Crystal, Space group, Case, observed, Functional, Remark, Volume [Å³/atom]
ordered NaCaP₀.₅As₀.₅, P4mm, -, -, HSE06 hybrid DFT, -, 29
ordered Ge₀.₅Si₀.₅NbSb, P4̄m2, -, -, DFT (PBEsol), -, 18
Li4CuBr5, R3m, -, -, DFT (PBEsol), -, 24
Mo₆As₅P, P6̄2m, -, -, r2SCAN meta-GGA, -, 16
LiAgTeBr₆, R3, -, -, rVV10, -, 29
ordered LiCl₀.₅Br₀.₅, R3̄m, -, -, r2SCAN+rVV10, -, 18
ordered HgS₀.₂Se₀.₂Te₀.₆, R3m, +1% uniaxial strain parallel to [0001], -, DFT (PBEsol), -, 32
LiTlSSe, I2₁2₁2₁, -, -, r2SCAN meta-GGA, -, 25
MoTaO4, P-421m, -, -, r2SCAN meta-GGA, -, 11
Ca₃WO₆, C2/m, +3% uniaxial strain parallel to [100], unstrained Ca3WO6 (P21/c): volume = 12.91 Å³/atom (diffraction), DFT (PBEsol), -, 13
Zr₂VAl₃, R3̄m, -2.4% uniaxial strain parallel to [0001], -, HSE06 hybrid DFT, doubtful, 18
Sr2CAs2ClBr, Cm, -, -, r2SCAN meta-GGA, -, 30
L12 TiIr₃, Pm3̄m, "biaxial ε∥ = -1%, (001) plane", unstrained TiIr3 (Pm-3m): volume = 14.36 Å³/atom (diffraction), r2SCAN meta-GGA, -, 14
ordered CdBeS₁.₅Se₀.₅, Amm2, under an applied pressure of 7.5 GPa, -, revTPSS, -, 18
ordered Mg₀.₅Zn₀.₅Se, Pmn2₁, -, -, TPSS, -, 26
Ga3AlN2P2, R3m, -, -, r2SCAN+rVV10, -, 15